Crystal  Symmetry  Theory  Shear modulus [GPa]  Young's modulus [GPa]  expt.
Ba2TiS4  Pnma, #62  DFT (r2SCAN)  11  29  -
Gd3Sb5O12  I-43m  DFT (r2SCAN)  45  111  -
Ni6ZnSnN2  P4/mmm, #123  DFT (r2SCAN)  69  186  -
Ti3Os4Ge  Im-3m, #229  DFT-PBEsol  138  353  -
RuSeS  P213, #198  DFT (r2SCAN)  115  281  -
epsilon-Cu3Sn  Pmmn, #59  DFT (r2SCAN)  46  122  shear modulus 46.7 GPa (ultrasonic pulse-echo), Young's modulus 108.3 GPa (293 K, static compression test)
BaNi7Co2O18  C2/m  r2SCAN+U+rVV10  36  92  -
Th4HfGe3  I4/mcm  DFT-PBEsol  28  76  -
Tb2Ge2O7  P41212, #92  DFT (r2SCAN)  60  158  -
LaPrF6  P321, #150  DFT (r2SCAN)  47  125  -
Cs2LaPd5As2  Cmcm, #63  DFT (r2SCAN)  13  35  -
Ni2SbTe  P-3m1, #164  DFT (r2SCAN)  48  125  -